DFT results

Q: What does r²SCAN+rVV10 give for orthorhombic GeF2 in P212121, orthorhombic?
A: The formation energy per atom is -2.22 eV per atom.
As measured, GeF2 (P212121) has a formation enthalpy of -157.35 kcal/mol (298 K).

Q: What does PBEsol give for orthorhombic AuAlTi2O6 in Pmm2, orthorhombic (remark: doubtful)?
A: The hole effective mass mh* harmonically averaged over directions is 6.546 m_0.

Task: estimate the PBE+D3(BJ) result for rhombohedral Al2TeSe in R3m, rhombohedral.
Answer: V/N 27.4 Å^3/atom

Q: What does r2SCAN give for rhombohedral SnGeSeTe in R3m, rhombohedral (remark: without LO-TO splitting)?
A: The highest phonon wavenumber at q = 0 (without LO–TO splitting) is 178 cm^-1.

Q: What does r²SCAN+rVV10 give for tetragonal Be3CoO4 in I-42m, tetragonal?
A: The net spin moment is 0.38 Bohr magnetons per atom.

Task: estimate the r²SCAN+rVV10 result for tetragonal Sr2MnFeO6 in P4/mmm, tetragonal (+0.75% shear strain between [110] and [001]).
Answer: DOS near EF (about ±0.2 eV) 0.090 states/eV per atom, spin polarization near the Fermi level 64.42 % and maximum local spin moment 3.278 Bohr magnetons

Q: What does PBE give for rhombohedral K2MoCl3Br3 in R3m, rhombohedral (-0.75% uniaxial strain along [0001])?
A: The a is 7.341 angstrom, the c-axis length is 17.62 angstrom, the mass per unit volume is 3.151 g/cm3, the average nearest-neighbour interatomic distance is 2.714 angstrom, the minimum distance from K to its nearest neighbors is 3.591 angstrom and the longest K–X distance (X = first-shell neighbor) is 3.674 angstrom.

Q: What does PBEsol give for Mg2AgCd in Fm-3m?
A: The DOS near EF (about ±0.2 eV) is 0.275 states/eV per atom and the average Fermi velocity is 12.62 10⁵ m/s.

Q: What does LDA give for rhombohedral Cd2AsCl in R3m, rhombohedral (remark: without LO-TO splitting)?
A: The highest phonon wavenumber at q = 0 (without LO–TO splitting) is 239 cm^-1.

Q: What does r²SCAN+rVV10 give for trigonal PTaC2 in P3m1, trigonal (remark: doubtful: it includes the strain energy of another functional's geometry)?
A: The formation energy per atom is 0.35 eV per atom.

Task: estimate the PBEsol result for hexagonal AuAg2Sn in P-6m2, hexagonal.
Answer: mass per unit volume 11.75 g/cm3, average nearest-neighbour interatomic distance 2.886 angstrom, a 3.040 angstrom, c-axis length 9.383 angstrom and average distance from the Sn site to its 12 nearest neighbors 3.030 angstrom

Q: What does PBE give for monoclinic Ta5Nb5Ge6 in Cm, monoclinic?
A: The DOS near EF (about ±0.4 eV) is 0.392 states/eV per atom.

Task: estimate the GW (G0W0@PBE) result for GeSi7 in P-4m2.
Answer: computed Eg (direct) 1.149 eV

Task: estimate the SCAN result for hexagonal Hg in P6/mmm, hexagonal.
Answer: V/N 27.1 Å^3/atom
When Hg (P21/c) is measured, the volume is 45.13 Å³/atom (diffraction).

Task: estimate the PBEsol result for Hf3Ta3BC5 in Cm.
Answer: V/N 11.7 Å^3/atom

Q: What does PBE give for tetragonal YSi2VO8 in I-4m2, tetragonal (on the lattice of InSi2VO8)?
A: The average nearest-neighbour interatomic distance is 1.703 angstrom and the average distance from the Y site to its 8 nearest neighbors is 2.248 angstrom.

Task: estimate the Stillinger-Weber (force field) result for Cd6Se5Te in Cm (+2.25% biaxial strain in the (010) plane).
Answer: strain energy 8.884 meV/atom and mean in-plane stress (negative in compression) 2.163 GPa

Task: estimate the PBE result for hexagonal TaNb3C4 in P-6m2, hexagonal.
Answer: a 3.706 angstrom, c-axis length 8.873 angstrom, mass per unit volume 7.987 g/cm3, average nearest-neighbour interatomic distance 2.140 angstrom, minimum distance from Ta to its nearest neighbors 2.140 angstrom and longest Ta–X distance (X = first-shell neighbor) 2.210 angstrom

Q: What does HSE03 give for cubic Cs2CuYBr6 in Fm-3m, cubic?
A: The computed Eg (direct) is 4.074 eV.

Task: estimate the PBEsol result for triclinic Mg5Zn3Se6Te2 in P1, triclinic (P1 order with 50% unlike pairs) (remark: doubtful: it includes the strain energy of another functional's geometry).
Answer: formation energy per atom -0.89 eV per atom

Q: What does rSCAN give for GaSb?
A: The V/N is 28.9 Å^3/atom.

Task: estimate the AM05 result for Zn2HfSnO6 in R3 (remark: doubtful).
Answer: hole effective mass mh* harmonically averaged over directions 3.958 m_0

Q: What does PET-MAD-S 1.6 (machine-learned potential) give for hexagonal TaGeC2 in P63mc, hexagonal (on the lattice of TaSiC2)?
A: The lowest ω_opt(Γ) (< 0 if imaginary) is 66.70 cm^-1.

Q: What does PET-OMat-S (machine-learned potential) give for wurtzite CdSe (-2% uniaxial strain along [0001]) (remark: without LO-TO splitting)?
A: The highest phonon wavenumber at q = 0 (without LO–TO splitting) is 179 cm^-1.

Task: estimate the PBE result for rhombohedral InGa3AlSb5 in R3m, rhombohedral (-1% biaxial strain in the (0001) plane).
Answer: strain energy 2.084 meV/atom and mean in-plane stress (negative in compression) -1.021 GPa

Task: estimate the rigid-ion Morse (force field) result for tetragonal BaSrTi2O6 in P4/mmm, tetragonal (+1.5% uniaxial strain along [001]).
Answer: strain energy 1.220 meV/atom and uniaxial stress (tension positive) 2.080 GPa

Q: What does PBEsol give for MgGd in Pm-3m (on the lattice of MgSc)?
A: The net spin moment is 3.70 Bohr magnetons per atom.

Q: What does SevenNet-0+D3(BJ) (machine-learned potential) give for BiSbSeTe2 in P21/m (+1.6% biaxial strain in the (010) plane)?
A: The lowest ω_opt(Γ) (< 0 if imaginary) is 29.69 cm^-1.

Q: What does r2SCAN give for trigonal Bi2SbTe2S in P-3m1, trigonal?
A: The V/N is 29.6 Å^3/atom.

Q: What does PBEsol give for Rb2NaSbCl6 in Fm-3m?
A: The average electron effective mass is 0.54 m_0.

Q: What does PBEsol give for monoclinic Mg4ZnCdO6 in Pm, monoclinic (-0.5% biaxial strain in the (001) plane)?
A: The V/N is 10.0 Å^3/atom.

Q: What does PBE give for HfZrO4 in Pc (+2.25% biaxial strain in the (010) plane)?
A: The V/N is 11.8 Å^3/atom.